crystal	symmetry	system	lab value	method	remark	calculated band gap E_g [eV]
C4 Si1 Ta1 Ti2	P3m1	-0.8% strain applied along the [0001] axis	-	HSEsol	-	0.00
Ba1 Na2 S2	I4/mmm	-	-	r2SCAN0	-	4.26
P4 Ti3	Pnma	-	-	HSE12	-	0.00
C4 Cu1 Ga1 N3 P1	R3m	-	-	DD-r2SCANH	-	6.08
Mn4 Pd3 Pt1	P4/mmm	-	-	r2SCAN	not the ground state	0.00
Mg1 O2 Zn1	Pmmn	+1% biaxial strain parallel to (100)	Mg0.5Zn0.5O (alloy): band gap = 4.5 eV (film)	LDA	-	2.35
Mo2GaC MAX phase	P63/mmc	+2% uniaxial strain along [1-100]	unstrained Mo2GaC (P63/mmc): band gap = 0 eV (a metal, no gap)	HSE06	-	0.00
Pt1 S2 Se2 Sn1	Imm2	-	-	DD-PBE0+SOC	-	1.08
Au1 Cl1 Cs3 I2 Rb1	Pm	-	-	DSH	-	5.06
Al1 Co2 Ge1	P4/mmm	using the Co₂AlSi cell parameters	-	PBEsol+DMFT	-	0.00
B3 Mo1	R3̄m	+2.4% biaxial strain parallel to (0001)	-	HSE06	-	0.00
Cd2 Hg4 S1 Se5	Cm	-	-	HSE06	-	0.53
O6 Pb1 Se1 Sr1	P312	-	-	TASK	-	2.66
rhombohedral KNbO₃	R3m	-2% biaxial strain parallel to (112̄0)	-	HSE06	-	3.33
Al1 B1 Ga2 P4	R3m	-2.25% biaxial strain parallel to (112̄0)	-	HSE06	-	1.44
Al1 Ru4 Ti3	R3̄m	-	-	HSE06	-	0.00
Hg2 Mg4 S3 Te3	P1	-	-	DSH+SOC	-	2.22
Ca1 In1 P1	P3m1	-	-	HSE06	-	0.84
Al1 B1 N2	Pm	-	-	RS-DDH	-	3.26
Se2 Sr3 Te1	P3̄m1	-	-	DD-RSH-CAM	-	2.99
Pb1 Se1 Sr4 Te4	Cm	-	-	HSE06	-	2.37
Be2 Hg1 S2 Se1	R3m	-	-	PBEsol	-	0.30
GeH3Cl	Cmc21	at 1.5 GPa	-	r2SCAN+D3(BJ)	-	5.09
Ti2N	P-3m1	+1.2% shear strain between [11-20] and [1-100]	-	PBEsol	-	0.00